Simulation summary

In4As3Sb (Amm2, no. 38), -1.5% biaxial strain in the (001) plane | GGA-PBEsol | volume per atom: 29.4 Å^3/atom
Bi4PbTe7 (P-3m1, no. 164) | PBE+D3(BJ) | volume per atom: 33.7 Å^3/atom
TaSi3C4 (P3m1, no. 156), +1.6% uniaxial strain along [11-20] | GGA-PBEsol | volume per atom: 11.4 Å^3/atom
W3P (I-42m, no. 121) | PET-OMat-S (machine-learned potential) | volume per atom: 14.9 Å^3/atom
FeZn2Si (Fm-3m, no. 225), at 12 GPa | PET-OMat-S (machine-learned potential) | volume per atom: 12.1 Å^3/atom
AgScO2 (P63/mmc, no. 194) | PET-OMat-S (machine-learned potential) | volume per atom: 14.2 Å^3/atom
beryllium sulphate (F-43m, no. 216) | r2SCAN+rVV10 | volume per atom: 14.7 Å^3/atom; vs lab value: BeSO4 (I-4): volume 11.59 Å³/atom (diffraction)
Cd4SSe2Te (P3m1, no. 156) | GGA-PBE | volume per atom: 30.4 Å^3/atom
SnSi6Ge7 (R3m, no. 160), +1% uniaxial strain along [0001] | GGA-PBEsol | volume per atom: 22.3 Å^3/atom
Fe2GaAs (P21) | LDA | volume per atom: 11.8 Å^3/atom
IGZO (R3m, no. 160), +0.75% biaxial strain in the (0001) plane | PBE+D3(BJ) | volume per atom: 12.2 Å^3/atom
Al4Ni (I4/mmm, no. 139) | PET-OMat-S (machine-learned potential) | volume per atom: 14.6 Å^3/atom
B2 NiTi (Pm-3m) | r²SCAN | volume per atom: 13.4 Å^3/atom; vs lab value: NiTi (P21/m): volume 13.64 Å³/atom (diffraction)
CdCu2SiTe4 (I-42m, no. 121) | PET-OMat-S (machine-learned potential) | volume per atom: 28.7 Å^3/atom
Li2PbIn (P4/mmm) | PBE+D3 | volume per atom: 20.2 Å^3/atom
Ga2SrLi2 (I4/mmm, no. 139), +3% biaxial strain in the (001) plane | GGA-PBE | volume per atom: 23.4 Å^3/atom
Co6TaTi (P4/mmm, no. 123) | GGA-PBE | volume per atom: 11.7 Å^3/atom
GeSi7 (R3, no. 146) | GGA-PBE | volume per atom: 18.8 Å^3/atom
BaFe2HfO6 (R3), -1% biaxial strain in the (10-10) plane | SevenNet-l3i5 (machine-learned potential) | volume per atom: 12.7 Å^3/atom
GaCo4Ge3 (R3, no. 146), -2% biaxial strain in the (11-20) plane | GGA-PBEsol | volume per atom: 11.8 Å^3/atom
Mn3Fe3Si2 (P-6m2) | PET-OMat-S (machine-learned potential) | volume per atom: 11.3 Å^3/atom
Au10CdSn (C2) | GGA-PBEsol | volume per atom: 17.8 Å^3/atom
AgCuAl2 (Pmm2) | GGA-PBEsol | volume per atom: 14.8 Å^3/atom
GeSi3C6 (Cm, no. 8), -2.4% biaxial strain in the (010) plane | CHGNet 0.3.0 (machine-learned potential) (remark: doubtful: it relaxed to a cell whose proportions differ from the given one's by over 8%) | volume per atom: 9.4 Å^3/atom
PdCoFe2 (Pmmm, no. 47) | GGA-PBEsol | volume per atom: 12.1 Å^3/atom
wurtzite zinc(II) sulfide | PET-MAD-S 1.6 (machine-learned potential) | volume per atom: 19.6 Å^3/atom; vs lab value: volume 19.81 Å³/atom (diffraction)
AlInScN3 (P3m1, no. 156) | LDA | volume per atom: 10.5 Å^3/atom
GeSi2O6 (C2, no. 5) | rigid-ion Morse (force field) | volume per atom: 13.7 Å^3/atom
demicheleite-(Br) (bismuth sulfide bromide) (Pnma, no. 62), +2.4% uniaxial strain along [010] | PBE+D3(BJ) | volume per atom: 26.9 Å^3/atom; vs lab value: unstrained BiSBr (Pnma): volume 26.00 Å³/atom (diffraction)
trigonal selenium (P3221, no. 154) | PET-MAD-S 1.6+D3(BJ) (machine-learned potential) (remark: doubtful: it relaxed to a cell whose proportions differ from the given one's by over 8%) | volume per atom: 27.6 Å^3/atom; vs lab value: volume 26.10 Å³/atom (diffraction)
SnGe3 (P-4m2, no. 115), +1% biaxial strain in the (110) plane | r²SCAN | volume per atom: 26.1 Å^3/atom
In2ScAlN4 (R3m), +1% biaxial strain in the (0001) plane | GGA-PBEsol | volume per atom: 11.3 Å^3/atom